* Y2Ir2Co (space group Immm), at 15 GPa: PBEsol+SOC magnetic moment 0.17 μB per atom
* tetragonal CrCaO₂ (space group P4/mmm): r²SCAN-L (remark: not the ground state) magnetic moment 0.75 μB per atom
* monoclinic FeNaO₂ (space group P2/c): HSE06 magnetic moment 0.00 μB per atom; vs measured: FeNaO2 (R-3m): saturation moment per atom = 1.25 μB (in a saturating field, pulsed-field magnetization to 25 T)
* trigonal CrTa₂Si₂C₅ (space group P3m1): HSE06 (remark: doubtful) magnetic moment 0.03 μB per atom
* Al₂CuO₄ spinel, +0.5% uniaxial strain along [001]: HSE06 magnetic moment 0.14 μB per atom
* Ti4CoCu8Al3 (space group P4/mmm), -0.8% biaxial strain in the (001) plane: r²SCAN (remark: doubtful) magnetic moment 0.33 μB per atom
* Rb4MoS4 (space group P-43m), +1.2% shear strain between [110] and [001]: PBEsol magnetic moment 0.22 μB per atom
* FePtF6 (space group P-31c), spins alternating (0001) planes: HSE06 magnetic moment 0.00 μB per atom
* CoNi2Pd (space group P4/mmm): TASK magnetic moment 0.92 μB per atom
* trigonal CrNaS₂ (space group P-3m1), on the lattice of NaCrSe2: r²SCAN magnetic moment 0.75 μB per atom
* trigonal VZnInF₆ (space group P312), spins alternating (10-10) planes: HSE06 magnetic moment 0.00 μB per atom
* tetragonal SnRh₆Cr (space group P4/mmm): LDA magnetic moment 0.03 μB per atom
* cubic CmSe₂ (space group Fm-3m): HSE06 magnetic moment 2.02 μB per atom
* trigonal Al₂Mn₃PdZr₂ (space group P3m1): r²SCAN+rVV10 magnetic moment 1.25 μB per atom
* tetragonal AlNi₈ (space group I4/mmm): WC magnetic moment 0.32 μB per atom
* hexagonal Cr₂GeN (space group P6₃/mmc): HSE06 magnetic moment 1.46 μB per atom